When SiSn (F-43m) is calculated with PBE0, the calculated band-gap energy is 1.76 eV.

When ordered MgSn₀.₅Ge₀.₅O₃ (R3) is calculated with GW (G₀W₀@PBEsol), the calculated band-gap energy is 4.02 eV.

When SiO₂ (silica) (P2₁3) (-2.4% uniaxial strain along [110]) is calculated with GGA-PBEsol, the calculated band-gap energy is 5.68 eV. In the lab, unstrained SiO2 (hexagonal, P3121) shows a band gap of 8.9 eV (direct).

We ran BLYP on MoSi7C8 (R3m) and found that its calculated band-gap energy is 0.00 eV.

When ordered HgS₀.₂₅Se₀.₇₅ (P3m1) (+2.4% biaxial strain in the (0001) plane, other dimensions held) is calculated with HSE, the calculated band-gap energy is 0.00 eV.

When ordered AlAs₀.₅Sb₀.₅ (R3m) is calculated with GW (G₀W₀@PBE), the calculated band-gap energy is 1.38 eV.

When C2 Si1 Zr1 (P6₃mc) (+0.75% biaxial strain in the (0001) plane) is calculated with GLLB-SC, the calculated band-gap energy is 1.91 eV.

We ran HSE on ordered InP₀.₂₅As₀.₇₅ (Amm2) and found that its calculated band-gap energy is 0.88 eV.

When InN (indium nitride) (-2.25% biaxial strain in the (11-20) plane, other dimensions held) is calculated with PW91, the calculated band-gap energy is 0.00 eV. Experimentally, unstrained InN (P63mc) has a band gap of 0.7 eV (300 K, direct).

When Hf1 Nb1 O8 Ti2 (Cm) (-0.75% biaxial strain in the (001) plane) is calculated with GGA-PBEsol, the calculated band-gap energy is 0.00 eV.

We ran HSE06@PBE on wurtzite cadmium sulfide and found that its calculated band-gap energy is 1.97 eV. Measurements on it find a band gap of 2.5 eV.

When spinel magnesium scandium sulfide is calculated with GGA-PBEsol, the calculated band-gap energy is 1.46 eV. When it is measured, the band gap is 3.0 eV (powder, 300 K, optical).

We ran DFT-LDA on Co2 Ni1 Ru1 Si8 (C2/m) (at 3 GPa) and found that its calculated band-gap energy is 0.00 eV.

When SiPBr (Ima2) is calculated with HSE06@PBE, the calculated band-gap energy is 1.63 eV.

We ran GLLB-SC on ordered Mo₀.₂₅W₀.₇₅S₂ (R3m) and found that its calculated band-gap energy is 1.33 eV. As measured, Mo0.25W0.75S2 (R3m) has a band gap of 2.27 eV (nanostructure, 1 layer, 295 K, scanning tunnelling spectroscopy).

When a free-standing 2D crystal of MoTe₂ (molybdenum ditelluride) is calculated with HSE, the calculated band-gap energy is 1.53 eV.

We ran PBE+D3(BJ) on ordered WSe₀.₅Te₁.₅ (P3m1) (at 6 GPa) and found that its calculated band-gap energy is 0.34 eV.

We ran WC+SOC on ordered W₁.₅Mo₀.₅Ru (Amm2) (at 16 GPa) and found that its calculated band-gap energy is 0.00 eV.

When Cd5 S1 Se6 Zn2 (R3m) (+4.5% biaxial strain in the (10-10) plane) is calculated with r2SCAN+D4, the calculated band-gap energy is 0.77 eV.

We ran PBEsol0 on ordered CdSe₀.₈Te₀.₂ (I4̄m2) and found that its calculated band-gap energy is 1.77 eV. When CdSe0.8Te0.2 (alloy, P63mc) is measured, the band gap is 1.56 eV (film, optical absorption).

We ran r²SCAN on TiN (titanium nitride) (+1.5% biaxial strain in the (110) plane, other dimensions held) and found that its calculated band-gap energy is 0.00 eV. Experiment gives unstrained TiN (rock-salt (B1), Fm-3m) a band gap of 0 eV (a metal, no gap).

When BN (boron nitride) (P6₃/mmc) is calculated with PBE0, the calculated band-gap energy is 5.65 eV. Experimentally, BN (P63/mmc) has an optical gap of 5.96 eV (deep-UV photoluminescence).

We ran r²SCAN on ordered InAl₀.₅Ga₀.₅O₃ (P6̄m2) and found that its calculated band-gap energy is 2.47 eV.

When ScInGa2O6 (R3) (at 6 GPa) is calculated with GGA-PBEsol, the calculated band-gap energy is 3.00 eV.

When Cu (copper) (at 5 GPa) is calculated with PBE+D3(BJ), the calculated band-gap energy is 0.00 eV. Experimentally, Cu (Fm-3m) at ambient pressure has a band gap of 0 eV (a metal, no gap).

We ran r2SCAN+rVV10 on As5 In6 P1 (Cm) and found that its calculated band-gap energy is 0.19 eV.

When CuPt-ordered GaP₀.₅As₀.₅ (on the lattice of Al2PAs) is calculated with GGA-PBEsol, the calculated band-gap energy is 0.85 eV. When unstrained GaP0.5As0.5 (alloy, F-43m) is measured, the band gap is 2.05 eV.

We ran r2SCAN+rVV10 on TiSiC2 (P3m1) and found that its calculated band-gap energy is 1.36 eV.

We ran r²SCAN on Li1 O2 W1 (R3̄m) and found that its calculated band-gap energy is 0.00 eV.

When CsCl-type CsAu (Pm-3m) (+2% uniaxial strain along [110], other dimensions held) is calculated with B3LYP, the calculated band-gap energy is 1.98 eV. Experiment gives unstrained CsAu (Pm-3m) an optical gap of 2.6 eV (optical absorption).

We ran DFT-LDA on Al2 Co1 Cu1 (P4/mmm) (+1.6% uniaxial strain along [110]) and found that its calculated band-gap energy is 0.00 eV.

We ran HSEsol on PbHgTe2 (P3m1) and found that its calculated band-gap energy is 0.79 eV.